Calculated properties

Task: estimate the r2SCAN result for AsCr₃ (space group Pm3̄n).
Answer: lattice constant a 4.535 Å, density 8.222 g/cm³ and mean distance to the nearest neighbour 2.334 Å

Q: What does PBEsol give for FeIrNiV (space group Pmmm) (+0.5% biaxial strain in the (001) plane) (remark: doubtful)?
A: The lattice constant a is 3.610 Å, the lattice constant b is 3.664 Å, the lattice constant c is 3.633 Å, the density is 12.36 g/cm³, the mean distance to the nearest neighbour is 2.561 Å and the shortest distance from V to its first shell of neighbours is 2.561 Å.

Task: estimate the HSE06 result for BaSn₂Te₃ (space group P3̄m1).
Answer: lattice constant a 4.647 Å, lattice constant c 23.05 Å, density 5.837 g/cm³ and mean distance to the nearest neighbour 3.264 Å

Task: estimate the r2SCAN result for RhRu₅ (space group C2/m) (+1.2% biaxial strain in the (001) plane).
Answer: lattice constant a 9.858 Å, lattice constant b 2.734 Å, lattice constant c 12.58 Å, density 12.26 g/cm³, mean distance to the nearest neighbour 2.631 Å and shortest distance from Rh to its first shell of neighbours 2.657 Å

Task: estimate the PBEsol result for AlB2-type B₂Cr (-1% biaxial strain in the (0001) plane).
Answer: lattice constant a 2.923 Å, lattice constant c 2.979 Å, density 5.544 g/cm³, mean distance to the nearest neighbour 1.876 Å, shortest distance from Cr to its first shell of neighbours 2.251 Å and longest distance from Cr to its first shell of neighbours 2.251 Å
As measured, unstrained B2Cr (P6/mmm) has a = 2.972, c = 3.083 Å (single crystal, single-crystal neutron diffraction) and a density of 5.2 g/cm³ (ceramic, bulk density).

Task: estimate the PBEsol result for CCoCrFeY (space group Pmmm) (-3% biaxial strain in the (001) plane).
Answer: lattice constant a 3.771 Å, lattice constant b 3.775 Å, lattice constant c 4.034 Å, density 7.741 g/cm³, mean distance to the nearest neighbour 2.069 Å and shortest distance from C to its first shell of neighbours 1.885 Å

Task: estimate the PBEsol result for CoTa (space group Pm3̄m) (remark: not the ground state).
Answer: lattice constant a 3.037 Å, density 14.22 g/cm³, mean distance to the nearest neighbour 2.630 Å, shortest distance from Ta to its first shell of neighbours 2.630 Å and longest distance from Ta to its first shell of neighbours 2.630 Å

Q: What does PBEsol give for Zr2VN3 (space group Immm) (+0.5% uniaxial strain along [100])?
A: The lattice constant a is 3.144 Å, the lattice constant b is 4.463 Å, the lattice constant c is 9.316 Å, the density is 6.999 g/cm³, the mean distance to the nearest neighbour is 2.179 Å and the shortest distance from Zr to its first shell of neighbours is 2.195 Å.